Computed values

| Compound | Symmetry | Case | experiment | Theory | Remark | Result |
|---|---|---|---|---|---|---|
| Sc2RuAu | Fm-3m, no. 225 | - | - | DFT-r2SCAN | - | calculated density 9.11 g/cm³; energy relative to competing phases 86 meV/atom; atomization energy per atom 5.15 eV/atom; N(E_F) 0.54 per eV per atom |
| Bi2O2S | I4/mmm, no. 139 | - | - | r2SCAN+rVV10 | - | calculated density 9.16 g/cm³; atomization energy per atom 3.89 eV/atom |
| Ba6Au3In | P21/m, no. 11 | - | - | DFT-r2SCAN | - | total magnetic moment per atom 0.00 μ_B/atom |
| Ca2MnO4(1 1 0) surface | I4/mmm, no. 139 | - | - | DFT-r2SCAN | - | surface energy 1.20 J/m2 |
| Hf5NbC6 | C2/m, no. 12 | - | - | DFT-r2SCAN | - | calculated bandgap energy 0.00 eV |
| Mn5Ga2Si(1 1 2) surface | I4/mmm, no. 139 | - | - | DFT-r2SCAN | - | E_vac − E_F 4.23 eV |
| KSrP | Pnma, no. 62 | - | - | DFT-r2SCAN | - | heat of formation -0.92 eV/atom |
| Sn2SeS | P21/m, no. 11 | - | - | DFT-HSE06 | - | calculated minimum direct band gap 1.41 eV |
| Ti3H2 | Immm, no. 71 | - | - | DFT-r2SCAN | - | heat of formation -0.28 eV/atom |
| SrIrF6 | R-3, no. 148 | - | - | DFT-r2SCAN | - | calculated density 5.12 g/cm³; energy relative to competing phases 34 meV/atom; atomization energy per atom 4.42 eV/atom |
| Ti3O5 | C2/m, no. 12 | - | density = 4.24 g/cm³ (298 K) | r2SCAN+U | - | calculated density 4.13 g/cm³; energy relative to competing phases 32 meV/atom |
| SrMg2N2 | P-3m1, no. 164 | - | - | DFT-r2SCAN | - | B_0 102 GPa |
| HfTiN2 | R-3m, no. 166 | - | - | DFT-r2SCAN | - | total magnetic moment per atom 0.00 μ_B/atom |
| Sc2S3 | C2/m, no. 12 | - | Sc2S3 (Fddd): density = 2.897 g/cm³ (directly measured density), cohesive energy = 5.71 eV per atom (heats of formation) | DFT-r2SCAN | - | calculated density 2.90 g/cm³; energy relative to competing phases -122 meV/atom; atomization energy per atom 5.58 eV/atom |
| SrCa(O2)2(1 0 0) surface | C2/m, no. 12 | - | - | DFT-r2SCAN | - | surface energy 0.27 J/m2 |
| ScCu2Si2(1 1 2) surface | I4/mmm, no. 139 | - | - | DFT-r2SCAN | - | E_vac − E_F 4.63 eV |
| In2Nb3S6 | P-62m, no. 189 | - | - | DFT-r2SCAN | the magnetic order is undecided | highest magnetic moment on any atom 0.05 Bohr magnetons; J_s 0.03 T; abs(P(E_F)) 18 % |
| Rb2Te2 | Pbam, no. 55 | - | - | r2SCAN+rVV10 | - | B_0 17 GPa |
| Fe5Pd7 | C2/m, no. 12 | - | - | DFT-r2SCAN | - | volume per atom 14.0 Å3/atom |
| InAsTe3 | P21/m, no. 11 | - | - | optB86b-vdW | - | E_exf per unit area 24.0 meV/Å²; single-layer E_vac − E_VBM (E_vac − E_F for a metal) 5.13 eV; net magnetic moment per unit area of a freestanding monolayer 0 μB per nm²; calculated bandgap difference ΔE_g (isolated layer minus bulk crystal) 0.00 eV; vacuum level difference across the freestanding monolayer 0.00 eV |
| Ti2N | P4/nmm | - | Ti2N (I41/amd): volume = 12.58 Å³/atom (diffraction) | DFT-r2SCAN | - | volume per atom 12.2 Å3/atom |
| TiNiSi-type MnNiSi | - | - | saturation moment per atom = 0.773 μB (300 K, at 20 kOe) | DFT-r2SCAN | - | total magnetic moment per atom 1.02 μ_B/atom |
| La5Sb4S(0 0 1) surface | I4/m, no. 87 | - | - | DFT-r2SCAN | - | E_vac − E_F 3.33 eV |
| fcc Co | - | - | saturation magnetisation = 1.759 T (γ); Co (cubic close-packed (fcc), nanocrystalline, Fm-3m): ordered moment = 1.8 μB (film, 21.6 nm, for Co, 300 K, SQUID magnetometry) | r2SCAN+rVV10 | - | highest magnetic moment on any atom 1.95 Bohr magnetons; J_s 2.00 T; abs(P(E_F)) 59 %; ferromagnetic stabilization energy relative to the lowest competing magnetic order 271 meV per magnetic atom |
| MnIr3 | Pm-3m, no. 221 | - | - | DFT-r2SCAN | - | calculated density 18.83 g/cm³; energy relative to competing phases 29 meV/atom; atomization energy per atom 6.37 eV/atom; N(E_F) 0.95 per eV per atom |
| LaCeN2 | R-3m, no. 166 | - | - | DFT-r2SCAN | - | volume per atom 17.3 Å3/atom |
| AgPtO2 | P2/m, no. 10 | - | - | AFQMC on cohesion (with the RPA's size correction) | - | cohesive energy from auxiliary-field quantum Monte Carlo 3.97 eV/atom; relative correlation contribution to the cohesive energy 64 % |
| RaCd2P2 | P-3m1 | - | - | r2SCAN+rVV10 | - | calculated density 6.45 g/cm³; energy relative to competing phases -83 meV/atom; atomization energy per atom 2.97 eV/atom |
| RuNbO4(1 0 0) surface | I41md, no. 109 | - | - | DFT-r2SCAN | - | E_vac − E_F 5.87 eV |
| TiN | - | - | - | linear response in r2SCAN | - | electron-phonon mass enhancement parameter λ at the r2SCAN level 0.75 |
| CaZnOS | P63mc, no. 186 | gap: HSE06, wavelength: 589, thickness: 500 | - | an independent-particle absorption spectrum (r2SCAN, shifted to HSE06's gap) | - | calculated optical absorption edge minus bandgap 0.03 eV; real part of the complex refractive index at 589 nm 2.15; birefringence value (Δn) at λ = 589 nm 0.113 |
| SrV2O5 | Pmmn | - | - | DFT-r2SCAN | - | calculated bandgap energy 1.15 eV |